Task: estimate the r²SCAN+U result for potassium tetrafluoroferrate(III) [Cmcm, orthorhombic].
Answer: volume 15.3 Å^3/atom
When KFeF4 (Pmn21) is measured, the volume is 15.11 Å³/atom (diffraction).

Q: What does r²SCAN+U give for AcCoO$_3$ [Pm$\bar{3}$m, cubic]?
A: The modulus of rigidity (G) is 98.4 GPa and the modulus of elasticity is 249 GPa.

Q: What does HSE06 give for HgAu$_2$SnSe$_4$ [I222, orthorhombic]?
A: The calculated E$_g$ is 1.39 eV.

Q: What does PBE give for potassium hexafluoroiodate [Cmcm, orthorhombic]?
A: The mass per unit volume is 1.94 g/cm^3, the decomposition energy (negative if stable) is 12 meV per atom and the cohesive energy is 3.08 eV/atom.

Q: What does r²SCAN give for Y$_2$Ni$_2$Hg [Cmmm, orthorhombic]?
A: The B$_0$ is 87 GPa.

Task: estimate the r²SCAN result for monoclinic Sr2MgIF5 [C2/m].
Answer: enthalpy of formation -3.64 eV/atom

Q: What does r²SCAN give for Rh$_6$Be$_2$Al$_5$ [R$\bar{3}$m, rhombohedral]?
A: The enthalpy of formation is -0.92 eV/atom.

Task: estimate the r²SCAN+U+rVV10 result for FeI3 [C2/m].
Answer: volume 39.9 Å^3/atom

Task: estimate the PBEsol+DMFT at 600 K with U = 5.8 eV, paramagnetic result for MnTiBr5 [C2/m] (u: 5.8, double counting: following, kelvin: 600).
Answer: largest screened local moment along one axis from paramagnetic DMFT 4.8 μB and highest DMFT-calculated instantaneous local moment along the quantization axis 4.86 μB

Task: estimate the r²SCAN result for NiAuO$_2$ [P6$_3$/mmc, hexagonal].
Answer: mass per unit volume 10.48 g/cm^3, decomposition energy (negative if stable) -82 meV per atom, cohesive energy 4.22 eV/atom and DOS at E$_F$ 0.39 per eV per atom

Q: What does r²SCAN give for lithium metaborate [R3, rhombohedral]?
A: The volume is 11.1 Å^3/atom.
Experiment gives LiBO2 (P21/c) a volume of 9.26 Å³/atom (diffraction).

Task: estimate the r²SCAN result for ScRh2PdB [Pmma].
Answer: magnetic moment per atom 0.00 μB/atom

Q: What does r²SCAN give for NiCrF6 [R-3]?
A: The calculated E$_g$^dir is 0.50 eV.

Task: estimate the r²SCAN result for Pb2VO4 [I4/mmm].
Answer: volume 13.9 Å^3/atom

Q: What does HSE06 give for LiLuTe$_2$ [P6$_3$mc, hexagonal]?
A: The calculated E$_g$^dir is 2.86 eV.

Task: estimate the HSE06 result for pyrochlore Lu2Hf2O7 [Fd-3m].
Answer: enthalpy of formation -3.59 eV/atom